{"compound": "cubic mercury telluride HgTe", "space_group": "F4̄3m", "system": "+2% uniaxial deformation along [111]", "method": "r2SCAN+rVV10", "energy relative to the unstrained cell [meV/atom]": 2.194, "uniaxial stress, positive in tension [GPa]": 1.036}
{"compound": "PbRuTeO6", "space_group": "P312", "method": "CAM-B3LYP", "magnetic moment [μB/atom]": 0.22}
{"compound": "trigonal scandium silver telluride ScAgTe₂", "space_group": "P3m1", "method": "HSE06 hybrid DFT", "theoretical smallest direct gap [eV]": 1.840}
{"compound": "NbCoSi2", "space_group": "P4/nmm", "method": "PET-OMat-S (machine-learned potential)", "bulk modulus [GPa]": 169}
{"compound": "monoclinic La₆SbAs₃Se₂", "space_group": "C2", "method": "HSE06 hybrid DFT", "volume [Å³/atom]": 29.9}
{"compound": "MgYAl", "space_group": "P63/mmc", "method": "DFT (PBEsol)", "density of states within about 0.2 eV of the Fermi level [states/eV per atom]": 0.781}
{"compound": "W2TaMo3", "space_group": "Cmm2", "method": "MN15-L", "theoretical band gap [eV]": 0.00}
{"compound": "rhombohedral ordered SnS₀.₅Se₀.₅", "space_group": "R3̄m", "method": "r2SCAN meta-GGA", "density [g/cm³]": 5.598, "mean distance to the nearest neighbour [Å]": 2.937, "lattice constant a [Å]": 4.184, "lattice constant c [Å]": 20.45, "mean distance from the Sn site to its 6 nearest neighbours [Å]": 2.957}
{"compound": "tetragonal AlAsO₄", "space_group": "I4̄", "method": "CHGNet 0.3.0 (machine-learned potential)", "volume [Å³/atom]": 17.0, "observed": "AlAsO4 (P3121): volume = 13.61 Å³/atom (173 K, diffraction)"}
{"compound": "YSH", "space_group": "P63/mmc", "method": "DD-RSH-CAM", "theoretical smallest direct gap [eV]": 3.000}
{"compound": "trigonal zirconium niobium gallium carbide Zr₃NbGa₂C₂", "space_group": "P3m1", "method": "PET-OMat-S (machine-learned potential)", "formation energy [eV/atom]": -0.72}
{"compound": "trigonal In₂Al₄P₃Sb₃", "space_group": "P3m1", "method": "MACE-MPA-0 (machine-learned potential)", "volume [Å³/atom]": 26.6}
{"compound": "trigonal zirconium tin platinum sulfide Zr₂Sn₂PtS₁₀", "space_group": "P3̄m1", "method": "rSCAN", "electron effective mass [m_e]": 0.68}
{"compound": "orthorhombic barium copper sulfide Ba₂Cu₃S₅", "space_group": "Cmmm", "system": "+2% equibiaxial strain in (001)", "method": "r2SCAN meta-GGA", "remark": "without LO-TO splitting", "highest zone-center phonon [cm-1]": 342}
{"compound": "tetragonal TaCuAg intermetallic", "space_group": "P4/nmm", "method": "DFT (PBEsol)", "volume [Å³/atom]": 15.3}
{"compound": "tetragonal ordered ZnGe₀.₅Si₀.₅N₂", "space_group": "I4̄", "method": "r2SCAN meta-GGA", "lowest optical phonon at the zone centre (negative if imaginary) [cm⁻¹]": 178.1, "mean electronic relative permittivity": 5.171, "long-wavelength refractive index (mean over directions)": 2.274, "birefringence (extraordinary less ordinary index)": -0.009}